Simulation summary

evGW@r2SCAN run on monoclinic ordered Mg0.25Cd0.75Se0.25S0.25Te0.5 (#8) finished: computed E_g (direct) = 2.107 eV
HSE06+D3(BJ) run on monoclinic C14H8N2 (#4) (remark: doubtful: this method may have relaxed the cell to another structure than the given one) finished: computed E_g (direct) = 3.578 eV, directional harmonic mean hole mass ⟨1/m_h*⟩⁻¹ = 3.041 m₀
DSH run on KLaS2 (R-3m) finished: computed E_g (direct) = 4.607 eV
PBEsol+D3(BJ) run on HgAl2Po4 (I-4), +1% biaxial strain in the (001) plane finished: computed E_g (direct) = 0.379 eV
r2SCAN+rVV10 run on cubic Pd2La2O7 (#227), on the lattice of La2Ni2O7 finished: computed E_g (direct) = 1.435 eV
DD-PBE0 run on tetragonal ZrBaO3 (#140), +4.5% shear strain between [110] and [001] finished: computed E_g (direct) = 4.866 eV; vs measured: unstrained ZrBaO3 (cubic perovskite, Pm-3m): smallest direct gap = 4.89 eV (UV-visible transmittance)
HSE06+D3(BJ) run on tetragonal SiSeS (#115) finished: computed E_g (direct) = 1.840 eV
HSE06+D3 run on triclinic C9H11ClN2O (#2), at 0.5 GPa finished: computed E_g (direct) = 3.785 eV
r2SCAN meta-GGA run on Cd4SnO5 (I4) finished: computed E_g (direct) = 2.026 eV
evGW0@r2SCAN run on tetragonal HgCdAgBSe4 (#82), +2% uniaxial strain along [100] finished: computed E_g (direct) = 0.662 eV
HSE06 hybrid DFT run on rhombohedral Zn5CdS6 (#146), +4.5% uniaxial strain along [11-20], other dimensions held finished: computed E_g (direct) = 2.847 eV, energy relative to the unstrained structure = 13.46 meV atom⁻¹, tension-positive uniaxial stress = 4.766 GPa
HSEsol run on Zn2HgS2Te (Imm2) finished: computed E_g (direct) = 0.987 eV